Q: What does MACE-MPA-0 (machine-learned potential) give for Cs2LiRuC6N6 (space group Fm-3m)?
A: The volume is 19.9 Å³/atom.

Task: estimate the PBEsol result for orthorhombic Hf3GeN (space group Cmcm) (-1.6% biaxial strain in the (100) plane).
Answer: volume 15.5 Å³/atom

Task: estimate the PET-OMat-S (machine-learned potential) result for rhombohedral ZnHgMg2Se4 (space group R3m).
Answer: volume 27.0 Å³/atom

Experimentally, unstrained AuV3 (Pm-3m) has a volume of 15.57 Å³/atom (diffraction).
Task: estimate the CHGNet 0.3.0 (machine-learned potential) result for A15 AuV3 (-1% uniaxial strain along [001]).
Answer: volume 14.5 Å³/atom

Experiment gives C6H6N2OS2 (P21) a volume of 11.79 Å³/atom (203 K, diffraction).
Q: What does r2SCAN+D3(BJ)-ATM give for monoclinic C6H6N2OS2 (space group P2_1)?
A: The volume is 11.3 Å³/atom.

Q: What does r2SCAN give for tetragonal Au2Pd4PtIr (space group I4/mmm)?
A: The volume is 15.5 Å³/atom.

Q: What does HSE06+D3(BJ) give for trigonal AsS2 (space group P-3m1)?
A: The volume is 18.8 Å³/atom.

Q: What does r2SCAN give for tetragonal In7LiBa2 (space group P-4m2)?
A: The volume is 29.5 Å³/atom.